{"compound": "tetragonal MgAu2CoC", "space_group": "P4/mmm", "system": "cell parameters taken from MgRh2CoC", "method": "HSE06", "magnetization M [μB/atom]": 0.35}
{"compound": "Zr4TaC4", "space_group": "I4/m", "method": "PET-OMAD-S (machine-learned potential)", "B_0 [GPa]": 182}
{"compound": "rhombohedral Ni3Al3Si", "space_group": "R-3m", "method": "HSE06", "enthalpy of formation [eV per atom]": -0.56}
{"compound": "trigonal Co3NiAl4", "space_group": "P3m1", "method": "rVV10", "S-wave velocity of the polycrystalline material [km s⁻¹]": 2.905, "Debye temperature from elastic constants [K]": 412.9}
{"compound": "hexagonal KVSe2", "space_group": "P63/mmc", "method": "MACE-MPA-0 (machine-learned potential)", "Hill-averaged shear modulus G_H [GPa]": 25.96, "E_Hill [GPa]": 64.73, "single-crystal elastic constant C11 [GPa]": 72.56, "single-crystal elastic constant C12 [GPa]": 26.87, "single-crystal elastic constant C13 [GPa]": 20.77, "single-crystal elastic constant C33 [GPa]": 104.0}
{"compound": "triclinic InSbSe4", "space_group": "P-1", "method": "r2SCAN+D3(BJ)", "remark": "doubtful: it includes the strain energy of another functional's geometry", "enthalpy of formation [eV per atom]": -0.30}
{"compound": "Ca2PbCl6", "space_group": "P-31m", "method": "SOGGA11-X", "calculated minimum direct band gap [eV]": 6.667}
{"compound": "Ag2Co2TeO6", "space_group": "C2/m", "method": "r2SCAN+SOC", "maximum local spin moment [Bohr magnetons]": 2.668, "maximum on-site orbital magnetic moment (absolute value) [Bohr magnetons]": 0.093}
{"compound": "monoclinic Cs2U2O7", "space_group": "C2/m", "system": "(001)-plane biaxial strain: +0.75%", "method": "r2SCAN", "average volume per atom [Å^3/atom]": 20.0}
{"compound": "tetragonal Li10SnP2S12", "space_group": "P42mc", "method": "HSE06", "ρ [g/cm^3]": 2.124, "mean NN distance [angstrom]": 2.274, "cell length a [angstrom]": 8.802, "unit cell dimension c [angstrom]": 12.81, "average Sn-site bond length (4 nearest neighbors) [angstrom]": 2.384, "measured": "Li10SnP2S12 (tetragonal, P42/nmc): density = 2.183 g/cm³ (100 K, calculated from X-ray cell)"}
{"compound": "tetragonal Fe3CoNi4", "space_group": "P4/mmm", "system": "cell parameters taken from Fe3CoPt4", "method": "PBEsol+DMFT", "largest screened d-shell local moment in the paramagnetic phase [Bohr magnetons]": 2.717, "maximum instantaneous local moment of a d shell [Bohr magnetons]": 2.887}
{"compound": "SnC2O4", "space_group": "C2/c", "system": "-1% biaxial strain in the (001) plane", "method": "HSE06", "calculated minimum direct band gap [eV]": 3.736}
{"compound": "trigonal TiW2NbCo8", "space_group": "P3m1", "method": "r2SCAN", "average volume per atom [Å^3/atom]": 12.5}
{"compound": "hexagonal CuAl3", "space_group": "P63/mmc", "method": "LDA", "average volume per atom [Å^3/atom]": 15.2}
{"compound": "Dy2CuGa", "space_group": "P4/mmm", "system": "-2.25% uniaxial strain along [001]", "method": "PBEsol+SOC", "remark": "not the ground state", "magnetization M [μB/atom]": 2.29}
{"compound": "monoclinic W2VSe6", "space_group": "C2/m", "method": "PET-OMat-S (machine-learned potential)", "remark": "doubtful: it includes the strain energy of another functional's geometry", "enthalpy of formation [eV per atom]": -0.49}
{"compound": "C9H7As3", "space_group": "P-1", "method": "rVV10", "remark": "without LO-TO splitting", "highest optical phonon frequency at Γ [cm⁻¹]": 3117}
{"compound": "cubic ZnSe2", "space_group": "Fm-3m", "method": "HSEsol", "calculated band gap [eV]": 0.00}
{"compound": "monoclinic ZnSn2HgSe4", "space_group": "P2/m", "method": "PBEsol", "enthalpy of formation [eV per atom]": -0.33}
{"compound": "hexagonal Cs4RbKBi2", "space_group": "P-6m2", "method": "PBEsol", "density of electronic states g(E) within roughly 0.4 eV on either side of the Fermi level [states/eV per atom]": 0.730}
{"compound": "trigonal Hf2TaSnS8", "space_group": "P3m1", "method": "HSE06", "calculated band gap [eV]": 0.00}
{"compound": "VAu3", "space_group": "P63/mmc", "method": "LDA", "remark": "not the ground state", "magnetization M [μB/atom]": 0.61}
{"compound": "hexagonal WS2", "space_group": "P-6m2", "method": "r2SCAN+D3(BJ)", "average volume per atom [Å^3/atom]": 18.5, "measured": "WS2 (R3m): volume = 17.74 Å³/atom (diffraction)"}
{"compound": "orthorhombic CdCoF5", "space_group": "Immm", "system": "applied [010]–[001] shear of +2.4%", "method": "r2SCAN", "remark": "doubtful: two programs disagree under PBEsol", "magnetization M [μB/atom]": 0.57}
{"compound": "Sc3Ni2Ag", "space_group": "P4/mmm", "system": "-2.4% biaxial strain in the (100) plane", "method": "PET-OMAD-S (machine-learned potential)", "average volume per atom [Å^3/atom]": 16.2}
{"compound": "monoclinic Cs3GeSb3", "space_group": "Cm", "method": "PBEsol", "enthalpy of formation [eV per atom]": -0.36}
{"compound": "monoclinic Cu2HgSiSeS2Te", "space_group": "Cm", "system": "+3% axial strain in the [001] direction", "method": "HSE06", "average volume per atom [Å^3/atom]": 22.7}
{"compound": "CsRbCaH4", "space_group": "Cmcm", "method": "PBEsol", "B_0 [GPa]": 18}
{"compound": "ZrAu5Ag2", "space_group": "I4/mmm", "method": "r2SCAN", "density of electronic states g(E) within roughly 0.2 eV on either side of the Fermi level [states/eV per atom]": 0.321}
{"compound": "tetragonal MgY2Ag", "space_group": "P4/mmm", "method": "PET-OMat-S (machine-learned potential)", "enthalpy of formation [eV per atom]": -0.22}
{"compound": "triclinic C6H4ClNO2", "space_group": "P1", "system": "under 4 GPa pressure", "method": "HSE06+D3(BJ)", "average volume per atom [Å^3/atom]": 9.3, "measured": "C6H4ClNO2 (P1) at ambient pressure: volume = 11.08 Å³/atom (90 K, diffraction)"}
{"compound": "cubic Cs2InBiBr6", "space_group": "Fm-3m", "system": "(001)-plane biaxial strain: +2%", "method": "GW (G0W0 from r2SCAN)", "calculated band gap [eV]": 2.16}